When L-SbOF [Pnma, no. 62] is calculated with r²SCAN+rVV10, the cell volume per atom is 15.8 Å^3/atom. In experiments on it, the volume is 16.62 Å³/atom (diffraction). We ran DFT (r2SCAN) on Hf3Sb [I-4, no. 82] and found that its ρ is 12.28 g cm⁻³, its E_compound − E_competing phases is -64 meV per atom, its energy of cohesion is 5.85 eV/atom and its density of states at the Fermi level is 0.55 per eV per atom. As measured, Hf3Sb (I-4) has a density of 12.37 g/cm³ (Fe3P type, X-ray density, X-ray powder diffraction). We ran DFT (r2SCAN) on LiPdTe [F-43m, no. 216] and found that its r2SCAN superconducting gap anisotropy on the Fermi surface is 31 %, its r2SCAN superconducting coherence length in the clean limit is 427 nm, its intrinsic London penetration depth calculated with r²SCAN is 44 nm, its λ⟨ω²⟩ (r2SCAN) is 137 meV² and its electron-phonon-coupling-weighted log-average phonon energy is 10.6 meV. When ThSi2 [P6/mmm, no. 191] is calculated with r²SCAN, for the best-conducting or the mean polarisation (remark: above a zero of ε1 at 3.50 eV that is too damped to count), the lowest plasmon energy (best-conducting or mean polarization) is 15.60 eV.